Computed values

orthorhombic Fe$_3$HgNi$_4$ (space group No. 47)
functional: DFT-PBE
formation energy: 0.09 eV atom⁻¹

orthorhombic MnV$_3$ (space group No. 65)
functional: PET-OMat-S (machine-learned potential)
remark: without LO-TO splitting
ω$_{max}$(Γ): 267 1/cm

orthorhombic PtSiTi (space group No. 62), ε$_{biax}$ = -2% in the (010) plane
functional: DFT-PBEsol
volume: 14.2 A^3/atom

RbW2O6 (space group Fm-3m)
functional: SevenNet-l3i5 (machine-learned potential)
volume: 13.8 A^3/atom

tetragonal ordered LiCa$_{0.5}$Sr$_{0.5}$H$_3$ (space group No. 123)
functional: DFT-PBE
formation energy: -0.48 eV atom⁻¹

HfZrTi2Si4 (space group Pm), +2.25% biaxial strain in the (010) plane
functional: DFT-PBEsol
D(E) averaged from about 0.2 eV below to about 0.2 eV above E$_F$: 0.326 states/eV per atom
total energy per atom referenced to zero strain: 13.08 meV per atom
average in-plane normal stress (+ tensile, − compressive): 5.790 GPa

orthorhombic O$_9$Pb$_3$Sn$_2$Zr (space group No. 35)
functional: DFT-PBE
calculated band gap: 2.24 eV

trigonal AlBN$_3$Sc (space group No. 156)
functional: DFT-HSE06
calculated lowest direct band-gap energy E$_{dir}$: 3.445 eV

CsKMnF6 (space group F-43m)
functional: PBE0
net magnetic moment μ: 0.33 μ_B/atom

orthorhombic ordered GeHf$_{0.5}$Ti$_{0.5}$O$_4$ (space group No. 71)
functional: DFT-PBEsol
formation energy: -2.55 eV atom⁻¹

rhombohedral ordered In$_{1.5}$Ga$_{0.5}$O$_3$ (space group No. 146), ε$_{biax}$ = +2% in the (0001) plane
functional: DFT-PBE
volume: 12.7 A^3/atom

hexagonal O$_8$Pb$_6$Si (space group No. 186)
functional: DFT-PBE
calculated band gap: 2.32 eV

cubic AlRu (space group No. 198)
functional: PET-MAD-S 1.6 (machine-learned potential)
remark: without LO-TO splitting
ω$_{max}$(Γ): 399 1/cm

2H-SZn, ε_[0001] = +2.25%, uniaxial
functional: rev-vdW-DF2
remark: without LO-TO splitting
ω$_{max}$(Γ): 318 1/cm
experimental value: unstrained SZn (F-43m): highest zone-centre phonon = 278 cm⁻¹ (at 16 K, by Raman scattering)

orthorhombic Fe$_2$MnNi$_5$Pt$_4$ (space group No. 47)
functional: DFT-r2SCAN
D(E) averaged from about 0.4 eV below to about 0.4 eV above E$_F$: 0.561 states/eV per atom
spin polarisation near the Fermi level: -38.11 %
largest single-site spin moment (m$_{max}$): 3.807 μ_B

tetragonal CGeSi$_2$ (space group No. 115)
functional: DFT-PBE
a: 3.457 Å
cell parameter along the c axis: 5.153 Å
density: 3.796 g/cm3
nearest-neighbor distance averaged over all atoms: 2.083 Å
shortest Si–X distance (X in the first shell): 1.998 Å
longest Si–neighbour distance in the first coordination sphere: 1.998 Å